{"formula": "HfTiZn2", "sg": "P4mm", "xc": "PET-MAD-S 1.6 (machine-learned potential)", "bulk modulus K [GPa]": 95}
{"formula": "BaMg3O4", "sg": "#65", "xc": "BEEF-vdW", "formation energy [eV per atom]": -2.39}
{"formula": "Hf3V2CN4", "sg": "#156", "case": "keeping the Nb3V2CN4 lattice", "xc": "r²SCAN", "remark": "doubtful", "net magnetic moment μ [Bohr magnetons per atom]": 0.26}
{"formula": "L10 CoPt", "case": "under uniaxial strain of -1.2% in the [110] direction", "xc": "BEEF-vdW", "mean atomic volume [Å3/atom]": 13.7, "experiment": "unstrained CoPt (P4/mmm): volume = 13.34 Å³/atom (diffraction)"}
{"formula": "CsAgPbF6", "sg": "#149", "xc": "PBEsol", "remark": "doubtful", "mean electronic dielectric constant ε_∞": 2.384, "direction-averaged n(0)": 1.544}
{"formula": "CoAuBi3", "sg": "#11", "xc": "HSE06", "lowest optical phonon frequency at Γ (imaginary shown as negative) [cm-1]": 28.05}
{"formula": "CsLuTeSe", "sg": "#160", "xc": "r2SCAN+D3(BJ)-ATM", "CBM effective mass [m_e]": 0.45}
{"formula": "LaCu4Pd", "sg": "F-43m", "xc": "revTPSS", "theoretical energy band gap [eV]": 0.00}
{"formula": "AgCuCdGeS4", "sg": "#82", "xc": "r²SCAN", "lowest optical phonon frequency at Γ (imaginary shown as negative) [cm-1]": 44.53, "average κ_L at room temperature [W m⁻¹ K⁻¹]": 1.752, "phonon thermal conductivity κ_ph in the plane normal to c at room temperature [W m⁻¹ K⁻¹]": 1.891, "c-axis phonon thermal conductivity κ_ph at room temperature [W m⁻¹ K⁻¹]": 1.475, "κ_l,avg (300 K, no isotope scattering) [W m⁻¹ K⁻¹]": 1.761}
{"formula": "Ag2SnSeTe2", "sg": "Cmc21", "xc": "PET-OMat-S (machine-learned potential)", "G_H [GPa]": 11.34, "modulus of elasticity (Hill average) [GPa]": 30.96, "isotropic Poisson ratio (VRH)": 0.365, "longitudinal sound speed in the polycrystalline material [km s⁻¹]": 3.057, "aggregate shear-wave velocity V_S [km s⁻¹]": 1.410, "Θ_D (elastic) [K]": 148.3}
{"formula": "Ti2CoN", "sg": "#63", "xc": "SevenNet-l3i5 (machine-learned potential)", "mean atomic volume [Å3/atom]": 11.3}
{"formula": "Hg2Mg3S4Se", "sg": "#160", "xc": "PET-OMat-S (machine-learned potential)", "elastic constant C44 [GPa]": 16.28, "isotropic Poisson ratio (VRH)": 0.346, "longitudinal sound speed in the polycrystalline material [km s⁻¹]": 4.059, "aggregate shear-wave velocity V_S [km s⁻¹]": 1.968, "Θ_D (elastic) [K]": 224.2}